With DFT-r2SCAN, we obtain for tetragonal Be$_{12}$Mn (space group I4/mmm, no. 139) a volume of 8.2 Å^3/atom. Calculations on trigonal AtO$_6$RhSr (space group P312, no. 149) with DFT-r2SCAN yield a volume of 14.8 Å^3/atom. Calculations on Pd8Sn2As (space group P4/mmm) with DFT-r2SCAN yield a volume of 16.1 Å^3/atom. Calculations on tetragonal PdTiV$_2$ (space group P4$_2$/mmc, no. 131) with DFT-r2SCAN yield a volume of 14.6 Å^3/atom. With DFT-r2SCAN, we obtain for PuNi3-type Ni$_3$Y a volume of 14.1 Å^3/atom. When Ni3Y (R-3m) is measured, the volume is 14.57 Å³/atom (diffraction). With DFT-r2SCAN, we obtain for triclinic Ni$_3$Pt$_2$ (space group P$\bar{1}$, no. 2) a volume of 12.7 Å^3/atom. Calculations on monoclinic Ag$_2$O$_{12}$Te$_4$W (space group C2/c, no. 15) with DFT-r2SCAN yield a volume of 14.8 Å^3/atom. With r2SCAN+rVV10, we obtain for triclinic In$_2$Rb$_4$S$_5$ (space group P$\bar{1}$, no. 2) a volume of 31.1 Å^3/atom.